With r2SCAN, we obtain for SrInMnO4 in Pnma a maximum local spin moment of 1.830 Bohr magnetons.
Calculations on NaAsS2 in R-3m (at 4.5 GPa) with PBE0@PBE yield a calculated min. direct gap of 2.941 eV. Experiment gives NaAsS2 (P21/c) at ambient pressure a band gap of 2.23 eV.
With MACE-MPA-0 (machine-learned potential), we obtain for triclinic CuFePt2F12 in No. 2 a V/N of 13.8 A^3/atom.
With LDA, we obtain for CdMgSSe in Pmm2 (remark: doubtful: it includes the strain energy of another functional's geometry) an E_f of -0.98 eV per atom.
With B3LYP, we obtain for CsBa2PI2 in P-6m2 a calculated min. direct gap of 2.387 eV.
With PBE, we obtain for orthorhombic HfTa3NbC5 in No. 44 (+0.75% biaxial strain in the (001) plane) a V/N of 11.6 A^3/atom.
With PET-OMat-S (machine-learned potential), we obtain for tetragonal Fe5Co4Pd in No. 83 an E_f of -0.01 eV per atom.
Calculations on ScGaN2 in Pmmn with PBE (remark: without LO-TO splitting) yield a highest optical phonon frequency at Γ of 613 cm^-1.